Si2GeO6 in C222 ((001) plane strained biaxially by -0.8%) was studied in BLYP (remark: doubtful), where its hole eff. mass (directional harmonic avg.) equals 2.734 mₑ. Within PBE, Cu in Fm-3m is found to have a K0 of 138 GPa. Experiment gives it a bulk modulus of 138 GPa (293 K). Within PBEsol, edgarbaileyite (Hg6Si2O7) (uniaxially strained by +0.5% along [010]) is found to have a theoretical VBM–CBM gap of 1.49 eV. Sn2Si4C3Ge3 in Cm was studied in r²SCAN, where its electronic density of states near the Fermi level (within about 0.4 eV) equals 0.137 states/eV per atom. BiTaC2 in P3m1 was studied in optB88-vdW, where its electronic density of states near the Fermi level (within about 0.4 eV) equals 0.335 states/eV per atom. YLuTa2O8 in P2 ((010) plane strained biaxially by -2.4%) was studied in HSE06@PBE, where its theoretical VBM–CBM gap equals 6.00 eV. Within PBEsol, CdZnS2 in P-4m2 (biaxially strained by +2.25% in the (001) plane, cell otherwise fixed) is found to have a strain energy per atom of 8.838 meV per atom and a mean in-plane normal stress in the tension-positive convention of 3.011 GPa. Within PBE+D2, ScAlN2 in P4/mmm ((100) plane strained biaxially by -0.8%) is found to have a strain energy per atom of 2.209 meV per atom and a mean in-plane normal stress in the tension-positive convention of -4.196 GPa. Zr2Ti2CoPt in C2/m ((100) plane strained biaxially by -2%) was studied in PBEsol, where its electronic density of states near the Fermi level (within about 0.2 eV) equals 0.992 states/eV per atom, its strain energy per atom equals 9.992 meV per atom and its mean in-plane normal stress in the tension-positive convention equals -4.713 GPa. Cd6S3SeTe2 in Pmm2 was studied in LDA, where its electron band mass equals 0.05 mₑ. CaPb2PSb in P3m1 was studied in PBE, where its E_f equals -0.43 eV per atom. BaCaTi2O6 in I-42m was studied in PET-MAD-S 1.6 (machine-learned potential), where its mean atomic volume equals 12.0 Å3/atom. CoAl2 in P-3m1 was studied in revPBE, where its electronic density of states near the Fermi level (within about 0.2 eV) equals 0.588 states/eV per atom, its mean Fermi velocity ⟨vF⟩ equals 4.746 10⁵ m/s, its spin polarization near the Fermi level equals -13.38 % and its highest spin moment of any atom equals 0.689 Bohr magnetons. ε-FeSi in P213 (-1% uniaxial strain along [001]) was studied in HSEsol (remark: doubtful: the k-points may have missed a band edge, or a crossing of bands), where its theoretical min. direct gap equals 1.369 eV. Experimentally, unstrained FeSi (P213) has a smallest direct gap of 0.08 eV (single crystal, 4.2 K, infrared reflectivity and THz spectroscopy). Within rVV10, WMo3Te8 in Pmm2 ((010) plane strained biaxially by +1%) is found to have a theoretical VBM–CBM gap of 0.67 eV. AlN in Fm-3m ((001) plane strained biaxially by -1%) was studied in PBEsol, where its strain energy per atom equals 2.736 meV per atom and its mean in-plane normal stress in the tension-positive convention equals -5.463 GPa. Within r²SCAN, scheelite-type KTcO4 is found to have a lowest ω_opt(Γ) (< 0 if imaginary) of 68.60 cm⁻¹. TiTaVSi6 in P2 (-3% biaxial strain in the (001) plane) was studied in PBE, where its mean atomic volume equals 13.3 Å3/atom. Within RPBE, GeSi2N4 in P2_1/m (remark: doubtful: it includes the strain energy of another functional's geometry) is found to have an E_f of -0.57 eV per atom. Within PBEsol, NbMoRuCo in Pmmm ((100) plane strained biaxially by +0.5%) is found to have a cell parameter a of 3.673 Å, a b lattice parameter of 3.876 Å, a unit-cell edge length c of 3.938 Å, a crystal density of 10.33 g/cc, a mean nearest-neighbor separation of 2.670 Å and a distance from cobalt to the closest atom in its first coordination shell of 2.670 Å. β-tin-type InSb ((001) plane strained biaxially by +0.5%) was studied in r²SCAN, where its mean atomic volume equals 27.8 Å3/atom. When unstrained InSb (F-43m) is measured, the volume is 33.85 Å³/atom (diffraction). Within PET-OMat-S (machine-learned potential), LiTiC2O6 in R32 is found to have a lowest ω_opt(Γ) (< 0 if imaginary) of 87.59 cm⁻¹. Within PBEsol+D3(BJ), Na3SbS4 in I-43m is found to have an electron band mass of 0.72 mₑ. Within PBE+D3(BJ), PbSi3C4 in Amm2 (ordered variant in Pm) (remark: doubtful: it includes the strain energy of another functional's geometry) is found to have an E − E(Amm2 ordering) of -0.005 meV per atom.